First-principles data

formula	space group	case	measured	functional	remark	result
TiVO₄	Pmc2₁, no. 26	-	-	DFT (PBEsol)	-	net moment 0.2 μB/atom
alpha-GeSe	Pnma	sheet, 2 layers	GeSe (Pnma): band gap = 1.26 eV (nanostructure, 4 layers, diffuse reflectance)	rev-vdW-DF2	-	calculated band gap 1.0 eV
NaBiS₂ (sodium bismuth disulfide)	R3̄m, no. 166	arsenic-on-sulfur substitution, 1/14 substitution	NaBiS2 (alloy, Fm-3m): band gap = 1.4 eV (nanostructure, optical absorption)	DFT (PBEsol)	doubtful: the moment doesn't fit the electron count, so bands are partly filled on this k-mesh	calculated widest gap near the Fermi level 1.151 eV; calculated gap between filled and empty levels 0.000 eV
TiSi (titanium monosilicide)	Cmmm, no. 65	-	-	r2SCAN meta-GGA	-	volume 14 Å³/atom
CdSb (cadmium monoantimonide)	Pbca, no. 61	(010) slab, slab thickness = 12.4 Å	-	vdW-DF-cx	-	electron affinity 4.1 eV
In₃AlGa₂P₃As₃	Cm, no. 8	-	-	PET-OMAD-S (machine-learned potential)	-	volume 24 Å³/atom
Zn₂PI (112̄0) surface	R3m, no. 160	slab thickness = 6.0 Å	-	DFT (PBE)	-	electron affinity 3.5 eV
CdSnP₂ (cadmium tin diphosphide)	P3m1, no. 156	(112̄0) slab, slab thickness = 4.1 Å	-	WC	-	ionization energy 5.5 eV
ordered Ta₀.₅Nb₀.₅Co₂	F4̄3m, no. 216	-	-	DFT (PBEsol)	-	lattice constant a 6.637 Å
GeSiCSn	R3m, no. 160	-	-	DFT (PBEsol)	-	density of states within about 0.2 eV of the Fermi level 0.055 states/eV per atom
Sn₂PbSi (112̄0) surface	R3m, no. 160	slab thickness = 6.7 Å	-	DFT (PBEsol)	-	work function 4.6 eV
ordered Hf₀.₅Zr₀.₅O₂ (010) surface	Pmmn, no. 59	slab thickness = 3.6 Å	-	DFT-LDA	-	electron affinity 3.1 eV
MgGeN₂ (magnesium germanium nitride)	P3m1, no. 156	iron-on-germanium substitution, (0001) biaxial strain ε_∥ = +2% (ordered-cell indexing), 1 of 9 sublattice sites	-	DFT (PBE)	-	net spin moment of the cell 4 μB; largest spin moment on one atom 3.084 μB
zinc blende indium(III) phosphide (110) surface	F4̄3m, no. 216	slab thickness = 12.5 Å	ionisation energy = 5.69 eV ((110) face, photoelectric threshold)	DFT (PBE)	-	ionization energy 5.2 eV
HfMoN₂	P3m1, no. 156	sodium-on-hafnium substitution, 1/9 substitution	-	r2SCAN meta-GGA	-	density of states within about 0.4 eV of the Fermi level 0.482 states/eV per atom
GeBi₂Te₄	R3m, no. 160	two-dimensional (2D) nanosheet, number of layers: 1	bulk GeBi2Te4 (R-3m): band gap = 0.18 eV	HSE06 hybrid DFT	-	calculated band gap 0.6 eV
ordered Cd₀.₅Hg₀.₅Te (110) surface	Pmc2₁, no. 26	slab thickness = 8.0 Å	-	DFT (PBEsol)	-	electron affinity 4.1 eV
ordered W₀.₂₅Mo₀.₇₅N	P6̄m2, no. 187	-	-	revPBE	doubtful: it includes the strain energy of another functional's geometry	energy of formation -0.2 eV/atom
ordered In₀.₄Al₀.₆P	Imm2, no. 44	-	-	DFT (PBE)	-	calculated smallest direct gap 1.648 eV
ordered Al₀.₅Ga₀.₅N (112̄0) surface	P3m1, no. 156	slab thickness = 7.9 Å	-	DFT (PBE)	-	electron affinity 3.6 eV
LiNO₂	Imm2, no. 44	-	-	HSE06@PBE	-	calculated band gap 4.1 eV
Mo (molybdenum)	Im3̄m, no. 229	(001) slab, slab thickness = 6.3 Å	Mo (bcc, Im-3m): mean surface energy = 2.2 J/m²	DFT-LDA	doubtful: it includes the strain energy of another functional's geometry	surface energy 3.7 J/m2
Ni₃Cu₃Al₂ (112̄0) surface	R3̄m, no. 166	slab thickness = 10.2 Å	-	DFT (PBE)	-	mean distance to the nearest neighbour 2.444 Å; distance between the film's outermost nuclei 8.216 Å; shortest distance between two atoms 2.387 Å
Al7AsSb6	R3m	neutral Al vacancy (site 3 of 7), 42-atom cell	-	r2SCAN meta-GGA	doubtful: the moment doesn't fit the electron count, so bands are partly filled on this k-mesh	net spin moment of the cell 1.222 μB; largest spin moment on one atom 0.163 μB